First-principles data

With mBJ, we obtain for wurtz-stannite MgCu2SiS4 (-0.5% biaxial strain in the (001) plane) a computed Eg of 2.5 eV. When unstrained MgCu2SiS4 (orthorhombic, Pmn21) is measured, the band gap is 3.2 eV.
With GFN1-xTB (tight binding), we obtain for Si7GeSn6 in Imm2 a volume per atom of 26 A^3/atom.
With HSE06, we obtain for RbClF in I4/mmm an average electron effective mass of 1.55 m₀.
Calculations on B4 magnesium monosulfide (started as wurtzite) with PET-OMAD-S (machine-learned potential) yield a volume per atom of 23 A^3/atom. In the lab, MgS (Fm-3m) shows a volume of 17.61 Å³/atom (diffraction).
With r2SCAN+D3(BJ), we obtain for Mo2ReS4Se2 in Cm (+1.5% biaxial strain in the (001) plane) a strain energy of 1.334 meV/atom and a mean biaxial stress (tension positive) of 0.976 GPa.
With HSE06, we obtain for ZnSb2O6 (zinc antimonate) in C2/m (at 5 GPa) a computed minimum direct band gap of 2.818 eV. As measured, ZnSb2O6 (P42/mnm) at ambient pressure has a band gap of 3.35 eV (powder, UV-vis diffuse reflectance).
With HSE12s, we obtain for L10 NiFe in P4/mmm a density of states within about 0.2 eV of the Fermi energy of 0.409 states/eV per atom, a spin polarisation near the Fermi level of -50.09 % and a maximum site-projected spin moment of 3.405 μ_B. Measurements on NiFe (alloy, Fm-3m) find an ordered moment of 2.6 μB (for Fe, neutron diffuse scattering).
With r2SCAN, we obtain for PbHgS2 in P3m1 a directional harmonic mean hole mass ⟨1/mh*⟩⁻¹ of 0.722 m₀.
Calculations on Hf2Ti2IrCu in P4/mmm with r2SCAN yield a volume per atom of 17 A^3/atom.
With r2SCAN, we obtain for BaCaMnO4 in I4mm a formation enthalpy of -2.7 eV/atom.
With MS2, we obtain for zircon-type ytterbium orthoarsenate (+1.5% uniaxial strain along [001]) (remark: doubtful) a directional harmonic mean hole mass ⟨1/mh*⟩⁻¹ of 2.768 m₀.
Calculations on Ti3FeRh2 in P4/mmm with r2SCAN (remark: doubtful: two programs disagree under PBEsol) yield an index of refraction at 589 nm of 3.860 and an absorption index k at 193 nm of 2.567.
With HSE06, we obtain for Pb2ScBiSn2O9 in Cmmm (on the lattice of Ba2ScBiSn2O9) a computed minimum direct band gap of 3.094 eV and a median energy of optical transitions of 6.603 eV.
Calculations on Ag2Al2STe3 in P1 (P1 order with 42% unlike pairs) with LDA yield a computed Eg of 0.8 eV.
Calculations on KNCO in R3m with PET-OMat-S (machine-learned potential) yield a volume per atom of 21 A^3/atom.
With HSE06, we obtain for Mg2CdZnO4 in P3m1 (-1.2% biaxial strain in the (0001) plane) an average electron effective mass of 0.35 m₀.